DFT results

We ran r2SCAN+D3(BJ) on SnZnO2 in P21/m (at 5 GPa) and found that its volume is 13.7 Å³ per atom.

When Pd2Al in Pnma is calculated with DFT-r2SCAN, the volume is 14.4 Å³ per atom.

When Y2Mn2Ga2C in C2/m is calculated with PET-OMat-S (machine-learned potential), the volume is 16.8 Å³ per atom.

We ran MACE-MPA-0 (machine-learned potential) on Sn5Ge3Si4 in P3m1 and found that its volume is 27.0 Å³ per atom.

When SrGeCl6 in Fm-3m is calculated with rev-vdW-DF2, the volume is 34.9 Å³ per atom.

We ran DFT-PBEsol on Au2CuPd7Sn2 in Cm and found that its volume is 15.5 Å³ per atom.

We ran PET-OMat-S (machine-learned potential) on TlBiS2 (thallium bismuth sulfide) in R3m and found that its volume is 28.1 Å³ per atom. As measured, TlBiS2 (R-3m) has a volume of 26.59 Å³/atom (295 K, diffraction).

When TaAg in P4/mmm is calculated with DFT-r2SCAN, the volume is 17.3 Å³ per atom.

We ran PET-OMat-S+D3(BJ) (machine-learned potential) on titanite-type CaGe2O5 in C2/c (-2.4% biaxial strain in the (100) plane) and found that its volume is 11.2 Å³ per atom. As measured, unstrained CaGe2O5 (P1) has a volume of 11.28 Å³/atom (diffraction).

We ran MACE-MPA-0 (machine-learned potential) on Sr3In3Ge2NbO14 in P321 and found that its volume is 15.5 Å³ per atom.

When AgBC4PN3 in R3m (uniaxial strain ε = +2.4% along [11-20]) is calculated with DFT-PBEsol, the volume is 20.0 Å³ per atom.

We ran AM05 on Co2FeAl in Fm-3m and found that its volume is 11.1 Å³ per atom.

We ran SevenNet-l3i5+D3(BJ) (machine-learned potential) on MgCdGe2As4 in C2 (C2 ordering) and found that its volume is 24.9 Å³ per atom.

When Sc5Ga4 in C2/m is calculated with r2SCAN+SOC, the volume is 19.6 Å³ per atom.

We ran Stillinger-Weber (force field) on CdZn3Se4 in I-42m and found that its volume is 23.9 Å³ per atom.

When fluorite-type germania is calculated with rigid-ion Morse (force field), the volume is 8.9 Å³ per atom. When GeO2 (P42/mnm) is measured, the volume is 9.20 Å³/atom (diffraction).

We ran DFT-r2SCAN on InAl2NSb2 in Cm and found that its volume is 22.9 Å³ per atom.

When hcp palladium in P63/mmc is calculated with EAM (force field), the volume is 14.7 Å³ per atom. Measurements on Pd (Fm-3m) find a volume of 14.75 Å³/atom (diffraction).

When Mn3CoGa4 in P4/mmm ((110) plane strained biaxially by +2%) is calculated with PET-OMat-S (machine-learned potential), the volume is 13.4 Å³ per atom.

When Pb4SnSe5 in R-3m is calculated with MACE-MPA-0 (machine-learned potential), the volume is 29.7 Å³ per atom.

We ran DFT-r2SCAN on YAuOTe in Cmme and found that its volume is 21.0 Å³ per atom.

We ran PET-OMat-S (machine-learned potential) on Ni2CoAl3 in P4/mmm and found that its volume is 11.9 Å³ per atom.

We ran DFT-HSE06 on MgBeSi2As4 in I-4 (-2% biaxial strain in the (001) plane) and found that its volume is 20.6 Å³ per atom.

When SrAu2Ga2 in P4/nmm (at 1 GPa) is calculated with r2SCAN+SOC, the volume is 20.9 Å³ per atom.

We ran r2SCAN+rVV10 on TaNiB in Cmcm (at 4 GPa) and found that its volume is 10.7 Å³ per atom.

When Ge in P43212 (-0.5% biaxial strain in the (001) plane) is calculated with DFT-HSE06, the volume is 20.6 Å³ per atom. As measured, unstrained Ge (P43212) has a volume of 20.45 Å³/atom (diffraction).

When Ni3Al5 in C2/m ((001) plane strained biaxially by -3%) is calculated with PET-OMat-S (machine-learned potential), the volume is 13.0 Å³ per atom.

We ran DFT-r2SCAN on Hg4SnSe2Te3 in Imm2 and found that its volume is 27.1 Å³ per atom.

We ran DFT-PBEsol on MoWSi4 in P4/nmm (-1% biaxial strain in the (001) plane) and found that its volume is 13.1 Å³ per atom.

When CS2 (carbon disulphide) in Cmce is calculated with r2SCAN+D3(BJ), the volume is 25.8 Å³ per atom.

When La6In2AlGe in F222 is calculated with DFT-PBEsol, the volume is 29.0 Å³ per atom.

We ran DFT (LDA) on Cd2Hg4Se3Te3 in P3m1 and found that its volume is 30.7 Å³ per atom.